Simulation summary

With HSE12s, we obtain for neutral Cd on the Te site (Cd_{Te}) (site 3 of 3) in ordered Cd0.25Zn0.75S0.625Te0.375 in No. 156 (supercell of 48 atoms) a computed widest gap near the Fermi level of 0.495 eV and a computed gap between filled and empty levels of 0.495 eV.

Calculations on F substituting for O (F_{O}) (site 1 of 3) in RbScCr2O8 in No. 12 (1/24 substitution) with PBEsol yield a computed widest gap near the Fermi level of 2.213 eV and a computed gap between filled and empty levels of 0.052 eV.

With HISS, we obtain for neutral Gd on the Sr site (Gd_{Sr}) in double perovskite Sr2GdRuO6 (supercell of 40 atoms) (remark: not the ground state) a computed widest gap near the Fermi level of 0.989 eV, a computed gap between filled and empty levels of 0.989 eV, a net spin moment of the cell of 46 μB and a largest spin moment on one atom of 6.954 μB.

With HSE06, we obtain for vanadium substituting for Ta in beta-Li3TaO4 (1/4 substitution) a computed widest gap near the Fermi level of 4.343 eV and a computed gap between filled and empty levels of 4.343 eV. Experimentally, undoped Li3TaO4 (C2/c) has a smallest direct gap of 4.85 eV (diffuse reflectance).

Calculations on Ti substituting for Bi (Ti_{Bi}) (next to 3 Bi) in Bi3Te2S in No. 164 (1/18 substitution) with HSE06+D3(BJ) yield a computed widest gap near the Fermi level of 0.221 eV, a computed gap between filled and empty levels of 0.000 eV and a largest spin moment on one atom of 0.092 μB.

With HSE06, we obtain for neutral Te on the Cd site (Te_{Cd}) in BeCdZnTe3 in No. 156 (supercell of 24 atoms) a computed widest gap near the Fermi level of 1.140 eV and a computed gap between filled and empty levels of 1.140 eV.

Calculations on Sb substituting for Pb (site 2 of 3) in Pb6STe5 in P-3m1 (1 in 24) with r2SCAN yield a computed widest gap near the Fermi level of 0.847 eV and a computed gap between filled and empty levels of 0.000 eV.

Calculations on wurtzite GaN in P63mc with WC yield a computed widest gap near the Fermi level of 1.928 eV and a computed gap between filled and empty levels of 1.928 eV. When it is measured, the band gap is 3.4 eV (hexagonal).

Calculations on H2ZnSO5 in C2/c with HSE06 yield a computed widest gap near the Fermi level of 6.623 eV and a computed gap between filled and empty levels of 6.623 eV.

With DD-r2SCANH, we obtain for K3ReC4N4O2 in No. 2 a computed widest gap near the Fermi level of 6.510 eV and a computed gap between filled and empty levels of 6.510 eV.

Calculations on Ga substituting for Cu in CuAlTe2 in I-42d (1 in 10) with PBEsol+D3 yield a computed widest gap near the Fermi level of 0.690 eV and a computed gap between filled and empty levels of 0.690 eV. When undoped CuAlTe2 (I-42d) is measured, the band gap is 2.06 eV (approximate).

Calculations on Fr2PoCl4Br2 in No. 139 with B1WC yield a computed widest gap near the Fermi level of 3.825 eV and a computed gap between filled and empty levels of 3.825 eV.

Calculations on Ti substituting for Cd (Ti_{Cd}) in hexagonal CdS (12.5% Ti doping) with r2SCAN yield a computed widest gap near the Fermi level of 1.963 eV and a computed gap between filled and empty levels of 0.000 eV. As measured, undoped CdS (P63mc) has a band gap of 2.42 eV (bulk).

Calculations on Pb substituting for Ge (Pb_{Ge}) (site 3 of 3) in K2Cu3Ge5O14 in No. 2 (1/5 substitution) with HSEsol (remark: doubtful) yield a computed widest gap near the Fermi level of 2.423 eV.

With HSE06, we obtain for Ag3Hg2In3Te8 in No. 81 a computed widest gap near the Fermi level of 0.641 eV and a computed gap between filled and empty levels of 0.641 eV.

Calculations on a Rb atom occupying a K lattice site in defect pyrochlore KNbO3 (sublattice concentration 1/8) with GW (G0W0 from HSE06) yield a computed widest gap near the Fermi level of 4.505 eV and a computed gap between filled and empty levels of 4.505 eV.

With HSE06, we obtain for Se substituting for Mg (Se_{Mg}) in Mg2C in No. 225 (3.85% Se doping) (remark: doubtful: the cell's symmetry or starting geometry may have kept it from a lower structure) a computed widest gap near the Fermi level of 1.310 eV and a computed gap between filled and empty levels of 1.310 eV.

Calculations on Ge substituting for Tl in Pd2TlSe3 in P-3m1 (1 in 6) with HSE06 (remark: doubtful) yield a computed widest gap near the Fermi level of 0.591 eV.

Calculations on Sr2SnO4 in No. 138 with SCAN0 yield a computed widest gap near the Fermi level of 5.705 eV and a computed gap between filled and empty levels of 5.705 eV. In the lab, Sr2SnO4 (Cmce) shows an optical gap of 4.6 eV (roughly, at an unstated temperature, by optical absorption).

With SOGGA, we obtain for CsCrP2S7 in No. 5 a computed widest gap near the Fermi level of 1.112 eV and a computed gap between filled and empty levels of 1.112 eV.

Calculations on chalcopyrite AgAlS2 in No. 122 with r2SCAN yield a computed widest gap near the Fermi level of 2.521 eV and a computed gap between filled and empty levels of 2.521 eV. When it is measured, the band gap is 3.13 eV (single crystal, room-temperature gap).

Calculations on Ge substituting for Sb in α-Cs3Sb2Cl9 in P-3m1 (1 in 4) with optPBE-vdW (remark: doubtful: the moment doesn't fit the electron count, so bands are partly filled on this k-mesh) yield a computed widest gap near the Fermi level of 1.828 eV and a computed gap between filled and empty levels of 0.000 eV. When undoped Cs3Sb2Cl9 (P-3m1) is measured, the optical gap is 2.96 eV (powder, absorption edge).

Calculations on Fr2AgSbCl6 in No. 225 with r2SCAN+D3(BJ) yield a computed widest gap near the Fermi level of 1.629 eV and a computed gap between filled and empty levels of 1.629 eV.

Calculations on a neutral Na vacancy (V_{Na}) (site 2 of 4) in Na4TiO4 in No. 2 (supercell of 36 atoms) with HISS yield a computed widest gap near the Fermi level of 4.066 eV, a computed gap between filled and empty levels of 1.187 eV, a net spin moment of the cell of 1 μB and a largest spin moment on one atom of 0.666 μB.

Calculations on Sc substituting for Cu (Sc_{Cu}) (site 1 of 2) in enargite-type Cu3PS4 (1/12 substitution) with HSE06 yield a computed widest gap near the Fermi level of 1.684 eV and a computed gap between filled and empty levels of 1.684 eV.

With HSE06, we obtain for Re substituting for Cu (Re_{Cu}) in 3R-CuAlO2 (1/16 substitution) (remark: doubtful) a computed widest gap near the Fermi level of 0.780 eV.

With PBEsol, we obtain for a neutral Se vacancy (V_{Se}) (next to 6 Sn) in SrSn2Se3 in No. 164 (supercell of 24 atoms) a computed widest gap near the Fermi level of 0.383 eV and a computed gap between filled and empty levels of 0.383 eV.

Calculations on Gd substituting for La (Gd_{La}) in La2Zr2O7 in No. 227 (1/8 substitution) with HSE06 yield a computed widest gap near the Fermi level of 5.364 eV, a computed gap between filled and empty levels of 5.364 eV, a net spin moment of the cell of 7 μB and a largest spin moment on one atom of 6.921 μB.

Calculations on neutral interstitial Ba (Ba_{i}) in Ba3Ti2PbO9 in No. 164 (supercell of 30 atoms) with AM05 yield a computed widest gap near the Fermi level of 1.741 eV and a computed gap between filled and empty levels of 1.741 eV.

With HSE06, we obtain for Zr substituting for Cd (Zr_{Cd}) in ilmenite-type CdSnO3 (1/8 substitution) a computed widest gap near the Fermi level of 2.376 eV and a computed gap between filled and empty levels of 0.000 eV. In experiments on undoped CdSnO3 (ilmenite, R-3), the band gap is 3.07 eV.

Calculations on Cu substituting for Mg (Cu_{Mg}) in ordered Mg0.25Cd0.5Hg0.25Te in No. 6 (1/4 substitution) with PBEsol yield a computed widest gap near the Fermi level of 0.374 eV and a computed gap between filled and empty levels of 0.000 eV.

Calculations on MgVO3 in No. 63 with HISS yield a computed widest gap near the Fermi level of 5.408 eV, a computed gap between filled and empty levels of 5.408 eV and a largest spin moment on one atom of 0.789 μB.